Calculated properties

Zr2S3 [C2/m], (010) surface, 10.7 Å film | DFT-r2SCAN | mean nearest-neighbour distance 2.513 angstrom | height difference between the highest and lowest nuclei in the film 9.191 angstrom | shortest interatomic distance 2.450 angstrom
Hf₆CoPd₂ [Amm2] | PET-OMat-S (machine-learned potential) | mean atomic volume 19.2 Å^3/atom
Au2AgCuIn [R3m], (11-20) surface, 8.9 Å film | DFT-HSE06 | workfunction 4.28 eV
MgLaPt₄Al₂ [R3̄m], point defect Si_{Al}, 1 of 8 replaced | DFT-HSE06 | density of states within about 0.4 eV of the Fermi energy 0.314 states/eV per atom
Pt₂Cu [P6₃/mmc] | PET-OMat-S (machine-learned potential) | mean atomic volume 14.5 Å^3/atom
TiMn4Te4 [I4/m] | DFT-PBEsol (remark: doubtful) | mean atomic volume 19.2 Å^3/atom
Cs₂BeO₂ [C2/m], point defect Hᵢ⁰, 30-site supercell | r2SCAN+rVV10 | calculated largest gap near EF 2.482 eV | calculated energy gap between occupied and unoccupied states 0.000 eV
NaLuSe₂ [R3̄m], (112̄0) surface plane, d_slab = 10.0 Å | DFT-r2SCAN | E_vac − E_CBM 2.86 eV
In₂MnHf₂S₆ [C2/m] | PBEsol+DMFT | largest persistent d-electron local moment in the paramagnet 4.730 μ_B | maximum instantaneous local moment of a d shell 4.759 μ_B
Co2NiAl [I-4m2], (100) surface, 3.6 Å film | DFT (LDA) | magnetic moment per atom 0.69 Bohr magnetons per atom
ordered CaHf₀.₅Zr₀.₅Sb₂ [P2/m], point defect V_{Ca}⁰ (site 1 of 2), 32-site supercell | DFT-r2SCAN | mean outward relaxation of the nearest neighbours around the defect -0.056 angstrom | largest host-atom relaxation distance 0.085 angstrom
BiGaO3 [R-3] | DFT-r2SCAN | cell parameter a 5.128 angstrom | c-axis length 20.40 angstrom | D_calc 7.007 g/cm³ | mean nearest-neighbour distance 1.996 angstrom | shortest interatomic distance 1.974 angstrom
ordered Ta₀.₂₅Nb₀.₇₅As₀.₅P₀.₅ [Cm], (010) surface plane, d_slab = 8.4 Å | DFT-r2SCAN | workfunction 4.61 eV
ZrS [P4/nmm] | DFT-PBEsol | ΔEf -1.63 eV/atom
Hf₅TiNbN₇ [R3m], point defect Sn_{Hf} (site 4 of 5), Sn doping level: 20% | DFT-r2SCAN | density of states within about 0.4 eV of the Fermi energy 0.249 states/eV per atom
ScRhAu₂ [I4/mmm], (100) surface plane, d_slab = 9.7 Å | mTASK | workfunction 3.79 eV
Hf₃NbMo₂N₆ [R3], point defect V_{Hf}⁰ (site 1 of 3), 48-site supercell | HSE12s | density of states within about 0.4 eV of the Fermi energy 0.274 states/eV per atom
Ti₃Co₄Al [P4/mmm], point defect Zn_{Al}, 1 of 4 replaced | DFT-r2SCAN | cell parameter a 4.172 angstrom | c-axis length 5.897 angstrom | average distance from the dopant site to its 8 nearest neighbors 2.590 angstrom | ΔV/V (per-atom volumes) -0.238 %
Na₃NbS₂Se₂ [Fmm2], point defect P_{Se}, 1 of 8 replaced | DFT-HSE06 | substitutional energy 2.71 eV
VF₃ [Pnma] | DFT-PBEsol | mean atomic volume 13.1 Å^3/atom; vs experimental value: VF3 (R-3c): volume = 12.95 Å³/atom (diffraction)
Mn₂FeCo [Pmm2], point defect Al_{Fe}, 1 of 8 replaced | DFT-r2SCAN | density of states within about 0.4 eV of the Fermi energy 1.138 states/eV per atom
Zr3VS8 [R-3m], sheet, 1 layer | r2SCAN+rVV10 | workfunction 6.35 eV
ordered AlTeBr₀.₂₅Cl₀.₂₅I₀.₅ [P1] | EV93 | orientationally averaged electronic relative permittivity εr,∞ 4.140 | polarization-averaged long-wavelength refractive index 2.035
Zr₂NbRh [P4/mmm] | PET-OMAD-S (machine-learned potential) (remark: doubtful: the cell is unstable against strain in DFT) | C44 45.69 GPa | polycrystalline Poisson's ratio ν (Hill average) 0.370 | polycrystalline P-wave velocity 4.680 km/s | S-wave velocity of the polycrystalline material 2.126 km/s | ΘD (elastic) 270.8 K
La3Zn2Sn2 [Immm] | MACE-MPA-0 (machine-learned potential) | B0 51 GPa
CuInGa₃ [P2₁/m], (010) surface plane, d_slab = 5.8 Å | DFT-HSE06 | density of states within about 0.2 eV of the Fermi energy 0.318 states/eV per atom
CsHgFCl2 [P21/m], (010) surface, 4.5 Å film | DFT-PBEsol (remark: doubtful: the cells may differ in a second way, such as a distortion that only some of them made, so their differences needn't come from the stated change) | E_surf 0.11 J/m2
Ti₃Ni₄Si₄ [C2/m], point defect Mn_{Ti} (6-fold site), 1 of 9 replaced | MACE-MPA-0 (machine-learned potential) | substitutional energy 1.65 eV
ordered WS₁.₅Te₀.₅ [C2/m], free-standing 2D crystal, number of layers: 3 | r2SCAN+D3(BJ) (remark: doubtful) | ionization energy 5.39 eV
Y6ScInN8 [P2/m], neutral Y vacancy (site 4 of 4), 32-atom cell, from the pure elements | DFT-r2SCAN | E_f 9.67 eV
Ti₄TaAl₅ [P4/mmm], (110) surface plane, d_slab = 4.0 Å | r2SCAN+SOC | density of states within about 0.2 eV of the Fermi energy 1.595 states/eV per atom
Sc2HfTaC4 [P2/m], neutral Sc vacancy (site 1 of 2), 32-atom cell, from the pure elements | PET-MAD-S 1.6 (machine-learned potential) | E_f 8.53 eV